First-principles data

Experiment gives GdScO3 (Pnma) a thermal conductivity of 3.5 W/(m K) (350 K, 3-omega). Within Boltzmann equation in PET-OMat, on a structure that the potential relaxed and DFT didn't, GdScO₃ (#161) (temperature: 300) is found to have an average lattice thermal conductivity at room temperature from the Boltzmann transport equation with a machine-learned potential of 7.49 W/(m·K), a phonon thermal conductivity in the direction of highest conductivity at room temperature from Boltzmann transport calculations with an ML potential of 7.66 W/(m·K), a lowest directional lattice thermal conductivity at room temperature from the Boltzmann transport equation with a machine-learning interatomic potential of 7.16 W/(m·K), a ratio of κL along the most conductive direction to that along the least conductive at room temperature (Boltzmann transport, ML interatomic potential) of 1.07, a mean lattice contribution to the thermal conductivity at room temperature with all elements monoisotopic (Boltzmann equation, machine-learnt potential) of 7.54 W/(m·K) and a mean relative phonon linewidth at room temperature (BTE, machine-learning potential) of 2.34 %. YCuTe₂ (#156) (temperature: 300) was studied in Boltzmann equation in PET-MAD, on a structure that the potential relaxed and DFT didn't, where its average lattice thermal conductivity at room temperature from the Boltzmann transport equation with a machine-learned potential equals 3.91 W/(m·K), its phonon thermal conductivity in the direction of highest conductivity at room temperature from Boltzmann transport calculations with an ML potential equals 4.33 W/(m·K), its lowest directional lattice thermal conductivity at room temperature from the Boltzmann transport equation with a machine-learning interatomic potential equals 3.08 W/(m·K), its ratio of κL along the most conductive direction to that along the least conductive at room temperature (Boltzmann transport, ML interatomic potential) equals 1.40, its mean lattice contribution to the thermal conductivity at room temperature with all elements monoisotopic (Boltzmann equation, machine-learnt potential) equals 3.94 W/(m·K) and its mean relative phonon linewidth at room temperature (BTE, machine-learning potential) equals 1.80 %.